crystal; symmetry; theory; formation enthalpy [eV atom⁻¹]; lab value
ordered Zr0.25Ti0.75Ni3; #58; DFT (r2SCAN); -0.45; -
cobalt oxide hydroxide; #160; r2SCAN+U; -1.19; -
Co1 I12 Y7; #148; r2SCAN+U+rVV10; -1.35; -
ZrCoAl; Cmcm; DFT (r2SCAN); -0.44; -
beta-zirconium; #229; DFT (r2SCAN); 0.13; -
As3 Bi1 Mn2 Sr2; #6; DFT (r2SCAN); -0.88; -
Ba1 Cs1 La1 O6 W1; #146; DFT (r2SCAN); -2.87; -
NOCl; Pnma; r2SCAN+D4; -0.05; -
B2 F8 Pb1; #164; r2SCAN+rVV10; -2.99; -
F3 O1 Ru1; #36; r2SCAN+rVV10; -1.67; -
C1 Ca1 Mn1; #134; DFT (r2SCAN); 0.05; -
Mg2 Mn1 Rh1; #225; DFT (r2SCAN); -0.28; -
neodymium orthoferrite; #62; r2SCAN+U; -2.81; formation enthalpy = -1360 kJ/mol (compiled experimental thermochemistry)
As1 Eu1 Na1; #189; DFT (r2SCAN); -1.04; -
Co2 O6 Pt1 Sr1; #149; r2SCAN+U; -1.53; -
Cl6 Fe1 Ni1 Rb2; #123; r2SCAN+U+rVV10; -1.59; -